Calculated properties

[r2SCAN+D3(BJ)-ATM] Li7VN4 (space group P42/nmc), neutral Li vacancy (next to 5 Li, 4 N and 1 V), 48-atom cell, from the pure elements (remark: doubtful: it includes the strain energy of another functional's geometry): formation energy = 2.98 eV
[PBEsol+D3(BJ)] tetragonal CaYSn2 (space group P4/mmm, No. 123): density of states within about 0.4 eV of the Fermi level = 0.573 states/eV per atom, shear modulus (Hill average) = 31.46 GPa, Young's modulus (Hill average) = 79.95 GPa, elastic constant C11 = 90.07 GPa, elastic constant C12 = 28.14 GPa, elastic constant C13 = 46.09 GPa
[DFT-r2SCAN] tetragonal AgInGa2 (space group P4/mmm, No. 123), Ag_In[0] center, supercell of 32 atoms: density of states within about 0.4 eV of the Fermi level = 0.368 states/eV per atom
[mTASK] CdMg3Te4 (space group Pmm2) (remark: doubtful): electron effective mass = 0.33 electron masses
[r2SCAN+D3(BJ)-ATM] TiSnSb (space group Fddd), (100) surface, 8.2 Å film: surface energy = 1.30 J/m²
[LDA (VWN)] orthorhombic ErGa (space group Cmcm, No. 63): density of states within about 0.2 eV of the Fermi level = 8.765 states/eV per atom, mean Fermi velocity = 0.297 10⁵ m/s, spin polarisation near the Fermi level = -91.77 %, largest spin moment on one atom = 2.465 μB; vs measured: ordered moment = 8.7 μB (for Er, 3 K, high-resolution neutron powder diffraction)
[OFR2] hexagonal Ti3ZnN (space group P63/mmc, No. 194), (10-10) surface plane, 19.6 Å thick film: calculated band gap = 0.00 eV
[DFT-PBEsol] monoclinic InGa4NAs4 (space group Cm, No. 8), (0 1 0) surface plane, 7.8 Å thick film: surface energy = 0.51 J/m²
[SevenNet-0 (machine-learned potential)] rhombohedral Ga3AlAs3Sb (space group R3m, No. 160), (11-20) surface plane, 6.1 Å thick film: surface energy = 0.48 J/m²
[HSE03] W3Al8 (space group C2/m), (100) surface, 13.4 Å film: calculated band gap = 0.00 eV
[DFT-HSE06] monoclinic InGaCuO4 (space group Cm, No. 8): largest spin moment on one atom = 0.769 μB
[DFT-HSE06] tetragonal TaNb2Al (space group P4/mmm, No. 123) (remark: doubtful): mean Fermi velocity = 4.199 10⁵ m/s